First-principles data

| crystal | space group | lab value | method | mean atomic volume [Å³ per atom] |
|---|---|---|---|---|
| CeMn2Si2 | I4/mmm | - | DFT-PBE | 16 |
| Rb2NaCrCl6 | Fm-3m | - | r²SCAN+U+rVV10 | 25 |
| antiperovskite Cr3SnN | - | - | DFT-PBE | 12 |
| BaLaCuGaO5 | Fmm2 | - | DFT-r2SCAN | 14 |
| Bi2AlO4Br | P4/nbm | - | r²SCAN+rVV10 | 16 |
| TeO2 | P-42_1c | TeO2 (P41212): volume 14.70 Å³/atom (diffraction) | DFT-HSE06 | 17 |
| CaB2C2 | I4/mcm | - | DFT-HSE06 | 11 |
| EuNi2B6 | Cmmm | - | DFT-PBE | 9 |
| L21 Fe2VAl | - | - | DFT (LDA) | 11 |
| ReBeP | I4mm | - | DFT-r2SCAN | 11 |
| RbAuO | I4/mmm | - | DFT-r2SCAN | 24 |
| CsMn2F5 | Pmmm | - | DFT-r2SCAN | 15 |
| Cs2SiI6 | Fm-3m | - | r²SCAN+rVV10 | 41 |
| Cs2Pt2CrS4 | Cmcm | - | DFT-PBE | 28 |
| Mg5ZnBi4 | P3m1 | - | HSE06+D3 | 25 |
| KZnCrO3 | R3m | - | DFT-r2SCAN | 12 |
| Al9O3N7 | R3m | - | DFT-r2SCAN | 10 |
| Pd2CrO5 | C2/m | - | DFT-r2SCAN | 15 |
| GdScMg6 | Fm-3m | - | DFT-r2SCAN | 24 |
| BaPa2O6 | R32 | - | DFT-r2SCAN | 18 |
| MgAu4Sn5 | R3m | - | DFT-r2SCAN | 24 |
| chalcopyrite MgSiAs2 | - | - | DFT-HSE06 | 23 |
| MgH(BH4) | P2_12_12_1 | - | DFT-r2SCAN | 14 |
| K2TeSe | P3m1 | - | r²SCAN+rVV10 | 38 |